DFT results

compound; symmetry; case; theory; remark; result; experiment
PaBi2K2S6; C2/m, #12; -; r2SCAN+rVV10; -; "distance to the next valence band of its spin 1.77 eV; distance to the valence top of the other spin 1.83 eV"; -
CuPdSb4; P21/c, #14; -; DFT-r2SCAN; -; "mean Bader basin volume (Pd) 19.7 Å³; mean Bader basin volume (Cu) 14.9 Å³; mean Bader basin volume (Sb) 25.5 Å³"; -
RbGaSnF6; P3; 119Sn Mössbauer spectrum; DFT-r2SCAN; -; "isomer shift against CaSnO3 or SnO2 (Sn) 4.03 mm/s; quadrupole splitting (Sn) 1.07 mm/s; field gradient Vzz (Sn) -12.9 ×10²¹ V/m²; field gradient's asymmetry (Sn) 0.00"; -
Cu12Sb4S13; I-43m; -; DFT-r2SCAN; -; "log moment slope with log volume 0.45; hydrostatic bulk modulus 67.4 GPa"; bulk modulus 56.4 GPa (cubic tetrahedrite, low-pressure region, synchrotron X-ray diffraction in diamond anvil cell)
MoGd6O12; R-3, #148; -; DFT-r2SCAN; -; distance to the next valence band of its spin 0.00 eV; -
Al2PbO4; Ama2, #40; -; r2SCAN shifted to the HSE06 gap; -; "refractive index at 589 nm (along a) 1.88; refractive index at 589 nm (along b) 1.87; refractive index at 589 nm (along c) 1.90"; Al2PbO4 (phase not stated): refractive index 1.91 (at 589 nm, in the basal plane), refractive index 1.85 (at 589 nm, along c)
VInRbCl6; P-31c, #163; -; r2SCAN+U+rVV10 shifted to the HSE06 gap; -; "refractive index at 589 nm (across c) 1.78; refractive index at 589 nm (along c) 1.71"; -
SrCa2Cu; Cmcm; -; DFT-r2SCAN; -; "interband ε2 (3 eV) 2.8; interband ε2 (5 eV) 2.2"; -
Mg30CoSnO32; P4/mmm; -; r2SCAN+U shifted to the HSE06 gap; -; "computed onset above band gap 0.93 eV; onset of direct absorption at 10 per μm 3.33 eV; direct absorption at 589 nm 0.00 per μm; efficiency of an ideal solar cell 0.5 μm thick by direct absorption 2.2 %"; -
MoB-type WB; -; -; DFT-r2SCAN; -; "permittivity at 633 nm (ε1) -1.0; permittivity at 633 nm (ε2) 30"; -
C7H11ClCuN2O; P-1, #2; -; r2SCAN+rVV10; -; "field gradient Vzz (Cu) -5.47 ×10²¹ V/m²; field gradient's asymmetry (Cu) 0.15; quadrupole coupling size (Cu) 29.1 MHz; highest NQR line (Cu) 14.6 MHz; field gradient Vzz (O) -14.7 ×10²¹ V/m²; field gradient's asymmetry (O) 0.77"; -
In2BiRbI6; R3, #146; -; r2SCAN+rVV10; -; volume 46.2 Å³/atom; -
AlGa4Zn2; R-3m, #166; -; DFT-r2SCAN; -; "electrons per atom (filled shells, Zn 3d) 10; band centre from the Fermi level (filled shells, Zn 3d) -7.61 eV; electrons per atom (filled shells, Ga 4s) 1.3; band centre from the Fermi level (filled shells, Ga 4s) -5.48 eV; electrons per atom (filled shells, Ga 4p) 2.1; band centre from the Fermi level (filled shells, Ga 4p) -4.38 eV"; -
Sr4InS5; I4; -; r2SCAN+rVV10; -; "elastic constant (C11) 109 GPa; elastic constant (C12) 30.2 GPa; elastic constant (C13) 21.3 GPa; elastic constant (C33) 119 GPa; elastic constant (C44) 22.1 GPa; elastic constant (C66) 31.6 GPa"; -
Pt4HfCa2Ge3; P-4m2, #115; -; DFT-r2SCAN; -; "colour CIELAB (L*) 72; colour CIELAB (a*) 0.00; colour CIELAB (b*) -2; colour CIELAB (C*) 2"; -
MgPdZn3; P21/m; -; DFT-r2SCAN; -; states at the Fermi level 0.23 per eV per atom; -
ordered In0.125Al0.875N; Cm, #8; -; DFT-r2SCAN; -; "electrons per atom (filled shells, N 2p) 4.5; band centre from the valence band top (filled shells, N 2p) -2.35 eV"; -
Cr2K4O7; C2, #5; -; DFT-HSE06; -; computed band gap 2.38 eV; -
RhSc2; Fddd, #70; -; DFT-r2SCAN; -; net moment 0.11 μB/atom; -
Ir6ZrSc5; Immm, #71; -; DFT-r2SCAN; elastically unstable; "elastic constant (C44) 81.9 GPa; elastic constant (C55) -52.1 GPa; elastic constant (C66) 81.6 GPa"; -
Pt4La2Ge3As; P-4m2, #115; -; DFT-r2SCAN; -; "permittivity at 633 nm (ε1) -0.15; permittivity at 633 nm (ε2) 15"; -
Rh2ZnCuLa4O12; P-1, #2; -; DFT-r2SCAN; -; net moment 0.15 μB/atom; -
ZrO5Se; C2/c, #15; -; DFT-r2SCAN; -; mean electron mass 0.87 m_e; -
BiInPd6Ba2; C2/m, #12; -; DFT-r2SCAN; -; "interband ε2 (0.5 eV) 36; interband ε2 (0.75 eV) 32; interband ε2 (1 eV) 28; interband ε2 (1.25 eV) 19; interband ε2 (1.5 eV) 20; interband ε2 (2 eV) 20"; -
C14 Os2Nd; -; -; DFT-r2SCAN; -; "elastic constant (C11) 266 GPa; elastic constant (C12) 208 GPa; elastic constant (C13) 157 GPa; elastic constant (C33) 277 GPa; elastic constant (C44) 41.0 GPa"; -
Mn2MgGe4O12; C2, #5; -; r2SCAN+U shifted to the HSE06 gap; -; "refractive index at long wavelengths 1.85; electronic permittivity 3.41; refractive index at 589 nm 1.89; birefringence at long wavelengths 0.139; birefringence at 589 nm 0.163; Abbe number 21"; -
SnMnLi2S4; Pna21, #33; -; DFT-HSE06; -; "computed least direct gap 3.16 eV; computed band gap with spin-orbit coupling 3.16 eV"; -
Mo2Cs3O6F3; P63/mmc, #194; -; DFT-r2SCAN; -; "hole mass (in the ab plane) 8.8 m_e; hole mass (along c) 8.7 m_e"; -
In2Ag2La3; C2/m, #12; -; DFT-r2SCAN; metallic, and in good metals electrons carry most of the heat; "bulk over shear modulus 2.49; longitudinal sound speed 3.39 km/s; transverse sound speed 1.73 km/s; mean sound speed 1.94 km/s; Debye temperature 187 K; minimum lattice thermal conductivity 0.40 W/(m K)"; -
La4Si2O7S3; I41/amd; -; DFT-r2SCAN; -; "mean Bader charge (La) 2.11 e; mean Bader charge (Si) 3.31 e; mean Bader charge (O) -1.59 e; mean Bader charge (S) -1.30 e"; -
Ga4V2Nb; I4/mmm, #139; -; r2SCAN+SOC; -; "orbital moments (spins along c, V) -0.014 μB; orbital moments (spins along a, V) -0.018 μB"; -
InZnMg6; P-6m2, #187; -; DFT-r2SCAN; -; "permittivity at 633 nm (ε1) -33; permittivity at 633 nm (ε2) 20"; -